Computed values

[HSE12s] Ca2PdNiZn intermetallic (space group Imm2, No. 44) (remark: without LO-TO splitting): maximum zone-center phonon frequency (no LO-TO splitting) = 200 1/cm
[r2SCAN] GaAl3InBAs6 (space group Cm, No. 8): harmonic average of the effective mass of holes over crystal directions = 0.242 m₀, maximum phonon frequency at Γ (simulation cell) = 566.2 1/cm, mixing energy relative to GaAl4BAs6 and GaIn4BAs6 in the Cm structure = 19.17 meV per atom
[r2SCAN] SrPb2O2I2 (space group C2/m, No. 12) (remark: doubtful: it includes the strain energy of another functional's geometry): formation enthalpy = -1.65 eV/atom
[PBEsol] CaMnF6 (space group R-3m) (remark: doubtful: the cell is unstable against strain in DFT): elastic stiffness constant C11 = 33.61 GPa, elastic stiffness constant C12 = 95.80 GPa, elastic stiffness constant C13 = 54.92 GPa, elastic stiffness constant C33 = 153.0 GPa, elastic stiffness constant C44 = 17.94 GPa
[MS2] NaCaCdSb (space group F-43m): volume = 26.9 Å^3/atom
[r²SCAN+SOC] In2GaAlAs3P (space group Cm): volume = 24.8 Å^3/atom
[PBEsol] CaMgLi (space group I4mm) (remark: without LO-TO splitting): maximum zone-center phonon frequency (no LO-TO splitting) = 289 1/cm
[WC] Au2SbTe (space group P-6m2, No. 187): volume = 23.8 Å^3/atom
[MS1] KAu intermetallic (space group P-6m2, No. 187): volume = 39.2 Å^3/atom
[SevenNet-l3i5 (machine-learned potential)] niobium ruthenium silicide NbRu3Si2 (space group P4/mmm, No. 123): maximum phonon frequency at Γ (simulation cell) = 358.9 1/cm
[rigid-ion Morse (force field)] ordered Al2Ge0.5Si0.5O5 (space group Amm2, No. 38) (remark: doubtful: it relaxed to a cell whose proportions differ from the given one's by over 8%; without LO-TO splitting): maximum zone-center phonon frequency (no LO-TO splitting) = 971 1/cm
[PBEsol0] gallium indium aluminum nitride Ga4InAl2N7 (space group R3m, No. 160): theoretical smallest direct gap = 3.609 eV
[r²SCAN-L] B2 RuAl (space group Pm-3m, No. 221), -1.5% [111] uniaxial strain: volume = 13.3 Å^3/atom; vs observed: unstrained RuAl (Pm-3m): volume 13.39 Å³/atom (diffraction)
[r2SCAN] Sn3Si4 (space group R-3m) (remark: without LO-TO splitting): maximum zone-center phonon frequency (no LO-TO splitting) = 456 1/cm
[PET-MAD-S 1.6 (machine-learned potential)] LuB2C2 (space group I4/mcm, No. 140): elastic stiffness constant C44 = 52.19 GPa, Poisson's ratio νH in the Hill approximation = 0.273, polycrystalline longitudinal sound velocity = 6.135 km/s, polycrystalline shear wave velocity = 3.427 km/s, θD from the mean sound velocity = 530.1 K
[PET-OMAD-S (machine-learned potential)] Pt5AuIn2 intermetallic (space group I4/mmm, No. 139) (remark: without LO-TO splitting): maximum zone-center phonon frequency (no LO-TO splitting) = 187 1/cm
[PBEsol] In6N5P (space group P31m): bulk elastic modulus = 119 GPa
[Tersoff (force field)] ordered Si0.5Ge0.5 (space group R-3m, No. 166), (11-20) biaxial strain, ε = +1%: wavenumber of the lowest-lying optical phonon at the Brillouin zone centre (negative if imaginary) = 84.35 1/cm
[M08-HX] hafnium tin sulfide Hf2SnS6 (space group P-3m1, No. 164), P = 1 GPa: theoretical band-gap energy = 4.23 eV
[BEEF-vdW] RhSn intermetallic (space group P6_3/mmc, No. 194): wavenumber of the lowest-lying optical phonon at the Brillouin zone centre (negative if imaginary) = 132.6 1/cm
[r2SCAN] Pd2RhAl (space group P4/mmm): volume = 14.2 Å^3/atom
[r2SCAN] Cd3Ag intermetallic (space group Cmmm, No. 65) (remark: doubtful: two programs disagree under PBEsol): volume = 20.0 Å^3/atom
[vdW-DF-cx] Zr2TiCo6Sn3 intermetallic (space group Immm, No. 71): net spin moment = 0.51 μ_B/atom
[r2SCAN] calcium zinc oxide Ca4ZnO5 (space group I4, No. 79): wavenumber of the lowest-lying optical phonon at the Brillouin zone centre (negative if imaginary) = 102.6 1/cm
[HSEsol] rhenium nitride Re2N (space group P6_3/mmc, No. 194): theoretical band-gap energy = 0.00 eV
[PBEsol] Sc2HfTe4 (space group Cmmm), -1% biaxial strain in the (001) plane (remark: without LO-TO splitting): maximum zone-center phonon frequency (no LO-TO splitting) = 256 1/cm
[r²SCAN+D3(BJ)-ATM] potassium palladium hydride K2PdH6 (space group Fm-3m, No. 225): me* = 0.58 m₀
[SevenNet-l3i5 (machine-learned potential)] ZrV4W intermetallic (space group F-43m, No. 216), P = 6 GPa (remark: without LO-TO splitting): maximum zone-center phonon frequency (no LO-TO splitting) = 300 1/cm
[PBEsol] SiC (space group P3m1), +3% biaxial strain in the (11-20) plane: elastic strain energy = 30.79 meV per atom, mean in-plane stress (negative in compression) = 15.20 GPa
[r2SCAN] Ruddlesden-Popper Ba2SnO4 (space group I4/mmm, No. 139) (remark: doubtful): κL (⊥ c, 300 K) = 6.841 W/(m·K)
[HSE06] Hf6O (space group P-31m): theoretical band-gap energy = 0.00 eV
[HSE06] Sn2GeSi (space group I212121): theoretical band-gap energy = 0.27 eV